DFT results

When Na3AuSe2 [R-3c] is calculated with HSE06, the calculated min. direct gap is 3.559 eV and the directionally averaged hole effective mass (harmonic mean) is 0.985 mₑ. We ran AM05 on hexagonal Sc₂InN [P6₃/mmc, no. 194] (same cell size and shape as Y₂InN) and found that its near-Fermi-level density of states (DOS, window half-width ≈ 0.2 eV) is 0.716 states/eV per atom. We ran HISS on Ti5Cu3 [P-4m2] and found that its near-Fermi-level density of states (DOS, window half-width ≈ 0.2 eV) is 0.459 states/eV per atom, its electron spin polarization in an energy window around EF is 20.03 % and its largest on-site spin moment is 1.290 Bohr magnetons. When MnP-type tungsten phosphide (+2% biaxial strain parallel to (010)) is calculated with LDA, the near-Fermi-level density of states (DOS, window half-width ≈ 0.2 eV) is 0.482 states/eV per atom, the E_strained − E_unstrained is 17.31 meV atom⁻¹ and the average in-plane normal stress (+ tensile, − compressive) is 9.444 GPa. When tetragonal La₂ZnGa₃Al₄ [P4̄m2, no. 115] is calculated with PBEsol, the formation energy per atom is -0.47 eV atom⁻¹. We ran mBEEF on Nb2TiNi [P4mm] and found that its calculated band gap is 0.00 eV. When cubic BaCa [Fd3̄m, no. 227] is calculated with HSE06 (remark: doubtful), the near-Fermi-level density of states (DOS, window half-width ≈ 0.2 eV) is 1.047 states/eV per atom and the average Fermi velocity is 2.258 10⁵ m/s. We ran LDA on Ba2CaAl2As4 [C2/m] and found that its average volume per atom is 25.4 Å3/atom. When tetragonal Fr₂ZnF₅ [P4/mmm, no. 123] (-2% [110] uniaxial strain) is calculated with PBEsol, the lowest zone-center optical phonon frequency (negative if imaginary) is 41.97 cm^-1. When cubic Mo₃W [Pm3̄n, no. 223] (same cell size and shape as Ta₃W) is calculated with PBEsol+DMFT, the highest long-lived on-site d-electron moment in the paramagnetic (PM) phase is 0.074 Bohr magnetons, the largest instantaneous d-shell magnetic moment is 1.778 Bohr magnetons and the quasiparticle mass renormalisation is 1.091. We ran PBEsol on trigonal RbAlBiH [P3m1, no. 156] and found that its frequency of the highest optical mode at Γ in the computed cell is 1557 cm^-1. We ran HSE03 on Ga2TeSe [R3m] and found that its calculated min. direct gap is 1.195 eV. In experiments on GaTe0.5Se0.5 (alloy, monoclinic, C2/m), the band gap is 1.8 eV (nanostructure, photoluminescence). We ran r2SCAN+rVV10 on hexagonal LaIrSb [P6₃/mmc, no. 194] and found that its calculated band gap is 0.00 eV. When thorite (thorium silicate) is calculated with MS1, the average volume per atom is 13.5 Å3/atom. In experiments on it, the volume is 13.45 Å³/atom (diffraction). When MgIn2ZrN4 [I-42m] is calculated with PBEsol, the average volume per atom is 14.8 Å3/atom. We ran r2SCAN on orthorhombic CaAg₂GeS₄ [I222, no. 23] and found that its directionally averaged hole effective mass (harmonic mean) is 0.411 mₑ.